Computed values

NaLuTe2 (R-3m, #166) was studied in r2SCAN+rVV10, where its volume equals 30.0 Å³/atom.

As measured, Fe2TeO6 (P42/mnm) has an ordered moment of 4.19 μB (powder, for Fe, 4.2 K, neutron diffraction). Fe2TeO6 (Cm) was studied in r2SCAN+rVV10, where its largest atomic moment equals 3.79 μB, its magnetisation equals 0.00 T and its lead of parallel spins over the best other order equals -254 meV per magnetic atom.

Within HSE06, CsPdH (Cmcm, #63) is found to have a calculated band gap of 2.11 eV.

Within r2SCAN+rVV10, NpOF2 (P63mc, #186) is found to have a magnetic moment of 0.75 μB/atom.

Within r2SCAN, Cs2La2Ti3O10 (I4/mmm, #139) is found to have a shear modulus of 47 GPa and a Young's modulus of 113 GPa.

Within r2SCAN, LiLaSiO4 (Cc, #9) is found to have a formation energy of -3.23 eV/atom.

CsK2Zn3As3 (P63/mcm, #193) was studied in HSE06, where its calculated band gap equals 1.16 eV.

Within PBE, LiSm2IrO6 (P21/c) (remark: 4f moments left out) is found to have a magnetic moment of 0.00 μB/atom.

BeNiAlN2 (R3m, #160) was studied in PBE, where its shear modulus equals 87 GPa and its Young's modulus equals 220 GPa.

Within r2SCAN+rVV10, Li3Lu2As3 (R-3m) is found to have a formation energy of -1.25 eV/atom.

LiRhPtAs (P4/nmm, #129) was studied in r2SCAN, where its magnetic moment equals 0.00 μB/atom.

Within r2SCAN, EuIrSb (Pnma, #62) is found to have a formation energy of -0.81 eV/atom.

Fe3Al2 (R-3m) was studied in r2SCAN, where its volume equals 12.3 Å³/atom.

Within r2SCAN, Ca2P2Se6 (P21/c, #14) is found to have a formation energy of -1.06 eV/atom.

Lu3Cd (P63/mmc) was studied in r2SCAN, where its magnetic moment equals 0.13 μB/atom.

Within an independent-particle absorption spectrum (r2SCAN+rVV10, shifted to HSE06's gap), Ag3NbSe4 (P-43m, #215) (gap: HSE06, wavelength: 589, thickness: 500) is found to have a calculated height of the onset of absorption above the band gap of 0.47 eV, a spread of the onset of absorption between polarisations of 0.00 eV, an absorption coefficient at 589 nm of 0.00 per μm, a limiting solar efficiency of a film 500 nm thick of 7.9 %, a refractive index at 589 nm of 2.77 and a birefringence at 589 nm of 0.000.

MgRu2O6 (P42/mnm, #136) (element: Ru) was studied in PBEsol+U+V (U and V by linear response), where its largest moment of an atom by PBEsol+U+V equals 1.43 μB.

Within r2SCAN, NaB3C (P4/mbm, #127) is found to have a shear modulus of 113 GPa and a Young's modulus of 275 GPa.

Eu2Al3Sn3 (Pmmm) was studied in r2SCAN, where its largest atomic moment equals 6.76 μB, its magnetisation equals 0.00 T, its size of the spin polarisation at Fermi level equals 0.0 % and its lead of parallel spins over the best other order equals -28 meV per magnetic atom.

Ag4Cr5S10 (C2/m, #12) was studied in r2SCAN+rVV10, where its formation energy equals -0.69 eV/atom.

Eu3Ni4Ga4 (I-43m) was studied in PBE, where its formation energy equals -0.50 eV/atom.

Within r2SCAN+rVV10, Ba4Sb2B2Se9 (P2/m, #10) is found to have a calculated band gap of 0.48 eV.

LuNiP (P63/mmc, #194) was studied in r2SCAN, where its formation energy equals -1.28 eV/atom.

Within r2SCAN, Ca2RuO4 (P21/c, #14) is found to have a density of 4.63 g/cm³, an energy above competing phases of 24 meV/atom, a cohesive energy of 5.50 eV/atom and a states at Fermi level of 0.26 per eV per atom.